We ran r²SCAN on Bi2Re3O12 (#164) and found that its ρ is 6.63 g/cm³, its energy above the convex hull of competing phases is 137 meV per atom, its E_coh is 5.12 eV atom⁻¹ and its electronic density of states at the Fermi level N(EF) is 0.25 per eV per atom.
When a Zr4BN(110) slab (#115) is calculated with r²SCAN, the E_vac − EF is 3.6 eV.
When 6H-strontium manganese trioxide is calculated with r²SCAN+U, the computed minimum direct energy gap is 1.86 eV. Experimentally, SrMnO3 (4H hexagonal perovskite, P63/mmc) has a band gap of 2.5 eV (film, UV-Vis transmission).
When Pr2TcO5 (#87) is calculated with r²SCAN, the elastic shear modulus is 68 GPa and the modulus of elasticity in tension is 178 GPa.
We ran r²SCAN+rVV10 on MgTaF7 (#74) and found that its magnetic moment is 0.0 Bohr magnetons per atom.
We ran r²SCAN+U, for its lowest face on garnet-type Na3Li3Cr2F12 and found that its surface energy γ is 0.58 J/m^2.
When SrIn2SiSeS5 (P31) is calculated with HSE06+D3, the formation enthalpy is -1.0 eV atom⁻¹.
When the (101) surface of Zr3TiC4 (C2/m) is calculated with r²SCAN, the E_vac − EF is 4.2 eV.
We ran r²SCAN on Hf2VMoSi2 (#115) (remark: the magnetic order is undecided) and found that its largest atomic magnetic moment is 0.27 Bohr magnetons, its saturation magnetic polarisation Js is 0.00 T, its modulus of the electron spin polarization P(EF) is 0.00 % and its energy by which FM order is favored over the best competing order is -2 meV per magnetic atom.
When Sr2ZrSiO6 (#225) is calculated with DD-r²SCANH with spin-orbit coupling, the computed E_gap is 6.5 eV.
We ran r²SCAN+rVV10 on a LaBiOSe2(001) slab (#129) and found that its electron affinity Eea calculated with a semilocal XC functional is 4.81 eV and its semilocal ionization energy is 5.69 eV.
When Sm9Si2As8 (#166) is calculated with r²SCAN (remark: 4f moments left out), the magnetic moment is 0.0 Bohr magnetons per atom.
When HfZrRu4Si2 (P4/mmm) is calculated with r²SCAN, the bulk elastic modulus is 241 GPa.
We ran r²SCAN on Mn2Pt2SbSe (#115) and found that its magnetic moment is 1.5 Bohr magnetons per atom.
We ran HSE06 on Gd3O(CO3)3(OH) (#146) (remark: the magnetic order is undecided) and found that its largest atomic magnetic moment is 6.84 Bohr magnetons, its saturation magnetic polarisation Js is 0.40 T and its energy by which FM order is favored over the best competing order is 0.0 meV per magnetic atom.
When Y10O9(O2)6 (#2) is calculated with r²SCAN+rVV10, the Wulff shape elongation is 1.34, the flatness of the equilibrium crystal habit is 2, the fraction of the Wulff shape covered by the predominant {hkl} family is 54 %, the average surface energy γ_avg of the Wulff particle is 1.04 J/m^2, the E_f of a 5 nm nanoparticle is -3.035 eV atom⁻¹ and the particle sphericity from the Wulff construction is 0.76.
We ran the study of doping limits (r²SCAN, against HSE06's band edges) on CuZn2ScO4 (#164) and found that its p-type doping limit above the VBM is -0.03 eV and its E_CBM − E_pin for n-type doping is 1.17 eV.
When TlBa2F7 (#148) is calculated with SCAN, the volume per atom is 17 Å^3/atom.
We ran r²SCAN+rVV10 on ZnBeTe2 (#122) and found that its bulk elastic modulus is 57 GPa.
We ran HSE06+D3 on TlGaO2(OH)2 (P21/c) and found that its computed minimum direct energy gap is 2.77 eV, its computed SOC-corrected band gap is 2.77 eV, its ρ is 7.37 g/cm³ and its energy above the convex hull of competing phases is 30 meV per atom.
We ran r²SCAN+rVV10 on a K2NH2(11-1) slab (#5) (remark: perhaps lowered by a distortion) and found that its surface energy γ is 0.2 J/m^2.
When LaHf2NbN4 (#11) is calculated with r²SCAN, the volume per atom is 13 Å^3/atom.
When grossular (Ca3Al2Si3O12) is calculated with r²SCAN, the ρ is 3.60 g/cm³, the energy above the convex hull of competing phases is -28 meV per atom and the E_coh is 6.38 eV atom⁻¹. Measurements on it find a density of 3.59 g/cm³ (grossularite).
We ran r²SCAN+rVV10 on LiPaO3 (#63) and found that its bulk elastic modulus is 142 GPa.